Simulation summary

Compound  Symmetry  System  Method  Remark  Result  expt.
D022 TaAl3  I4/mmm  -  GGA-PBEsol  without LO-TO splitting  highest zone-center phonon frequency 360 cm-1  -
silicon(IV) sulfide (SiS2)  C2  -  GGA-PBEsol  -  hole mass (harmonic mean over directions) 1.480 m_e  -
Na4TiP2O9  Cmme  +2% uniaxial strain parallel to [001]  r²SCAN  -  energy relative to the unstrained cell 1.343 meV/atom; uniaxial stress, positive in tension 1.677 GPa  -
Zr2AlN  P63/mmc  +1.6% biaxial strain in the (0001) plane  GGA-PBEsol  -  strain normal to the (0001) plane -1.131 %  -
Sc4InN5  R-3m  ε_biax = +3% in the (0001) plane  GGA-PBEsol  -  volume 11.9 Å³/atom  -
PSN (Pb2ScNbO6)  Amm2  -  BLYP  -  theoretical smallest direct gap 2.731 eV  Pb2ScNbO6 (alloy, Pm-3m): band gap 3.2 eV (optical absorption edge)
BaPbZr2O6  P4/mmm  ε_biax = +1% in the (001) plane  GGA-PBE  -  lattice constant a 4.252 Å; lattice constant c 8.367 Å; density 6.839 g/cm³; mean distance to the nearest neighbour 2.279 Å; shortest distance from Pb to its first shell of neighbours 2.974 Å; longest distance from Pb to its first shell of neighbours 3.007 Å  -
PdCo3GeSi3  Pm  -  SevenNet-l3i5 (machine-learned potential)  -  lowest optical phonon at the zone centre (negative if imaginary) 94.63 cm⁻¹  -
PtSi  P213  -  GGA-PBE  -  density 12.20 g/cm³; mean distance to the nearest neighbour 2.462 Å; lattice constant a 4.952 Å; mean distance from the Pt site to its 7 nearest neighbours 2.638 Å  PtSi (Pnma): density 12.4 g/cm³ (300 K)
KLaSiS4  P2_1/m  -0.5% uniaxial strain parallel to [100]  MACE-MPA-0 (machine-learned potential)  -  energy relative to the unstrained cell 0.089 meV/atom; uniaxial stress, positive in tension -0.213 GPa  -
CdPb2Te3  C2  -  rev-vdW-DF2  -  lowest optical phonon at the zone centre (negative if imaginary) 35.90 cm⁻¹  -
GaInO3  R3c  -  GGA-PBEsol  -  hole mass (harmonic mean over directions) 1.521 m_e  -